Simulation summary

| Formula | Space group | System | Theory | Remark | VBM depth below vacuum [eV] | measured |
|---|---|---|---|---|---|---|
| monoclinic ZrO$_2$ | - | (001) facet, film 8.0 angstroms in thickness | DFT (LDA) | - | 7.5 | - |
| SnSSe | P63mc | sheet, 2 layers | MS2 | doubtful | 6.6 | - |
| cubic Mg$_2$Ge | - | (111) facet, film 7.4 angstroms in thickness | DFT-PBE | - | 3.4 | - |
| SnSc$_2$O$_5$ | - | (001) surface slab, thickness ≈ 10 Å, indices referred to the ordered cell, S substituted for the outermost O | DFT-PBEsol | - | 6.4 | - |
| Li$_4$Cl$_3$Br | C2/m, monoclinic | (010) facet, film 7.3 angstroms in thickness | DFT-PBEsol | - | 6.6 | - |
| α-cristobalite GeO$_2$ | P4$_1$2$_1$2, tetragonal | (001) facet, film 5.5 angstroms in thickness | DFT (LDA) | - | 8.1 | - |
| AlBN$_2$ | P3m1, trigonal | (11$\bar{2}$0) facet, film 10.0 angstroms in thickness | WC | - | 5.1 | - |
| Ga4TeSeS2 | - | neutral sulfur monovacancy (site 1 of 2) in a sheet, calculated in a cell of 32 atoms | DFT-HSE06 | doubtful | 5.9 | - |
| SnC | - | nanosheet | PBE+D3(BJ) | - | 4.5 | - |
| HgCs$_2$O$_2$ | I4/mmm, tetragonal | (110) facet, film 12.8 angstroms in thickness | HSE06@PBE | - | 4.8 | - |
| Pt2Se3Te | P3m1 | sheet, 1 layer | DFT (LDA) | doubtful | 5.2 | - |
| CdI2-type PtSe$_2$ | - | nanosheet, 1-layer slab | DFT (LDA) | - | 6.0 | - |
| InI | Cmcm, orthorhombic | (100) facet, film 4.7 angstroms in thickness | DFT-PBEsol | - | 5.2 | - |
| Ga$_3$InAs$_2$Sb$_2$ | P3m1, trigonal | (11$\bar{2}$0) facet, film 8.6 angstroms in thickness | DFT-PBEsol | - | 4.8 | - |
| TiSrBaO$_4$ | I4mm, tetragonal | (100) facet, film 9.8 angstroms in thickness | DFT-PBE | - | 3.7 | - |
| 3R-MoS$_2$ | R3m, rhombohedral | nanosheet, 3 ML | DFT (LDA) | doubtful | 5.3 | MoS2 (2H monolayer, P63/mmc): ionisation energy 6.02 eV (monolayer, UPS) |
| AlN | Fm$\bar{3}$m, cubic | (001) facet, film 8.1 angstroms in thickness | PBEsol+D3 | - | 5.0 | AlN (P63mc): ionisation energy 9.5 eV (air-exposed epitaxial film, unchanged after sputter and anneal, synchrotron ARUPS) |
| SiO2 | Pna21 | (100) surface, 10.3 Å film | HSE06@PBE | - | 8.3 | SiO2 (amorphous): ionisation energy 9.4 eV |
| ZnGeN$_2$ | R3m, rhombohedral | (11$\bar{2}$0) facet, film 9.7 angstroms in thickness | DFT-PBEsol | - | 5.4 | - |
| Sb$_2$S$_3$ | - | nanosheet, biaxially strained in-plane by -0.5% | DFT (LDA) | - | 6.0 | - |
| sinoite (Si$_2$N$_2$O) | - | (010) facet, film 11.0 angstroms in thickness | DFT (LDA) | - | 7.0 | - |
| Bi$_2$BrI$_2$Cl$_3$ | - | nanosheet | PBE+D3(BJ) | doubtful | 7.1 | - |
| Zn$_2$MgO$_3$ | Imm2, orthorhombic | (010) facet, film 19.4 angstroms in thickness | HSE06@PBE | - | 7.7 | - |
| GdRbSe$_2$ | R$\bar{3}$m, rhombohedral | (11$\bar{2}$0) facet, film 8.4 angstroms in thickness | DFT-PBEsol | - | 4.4 | - |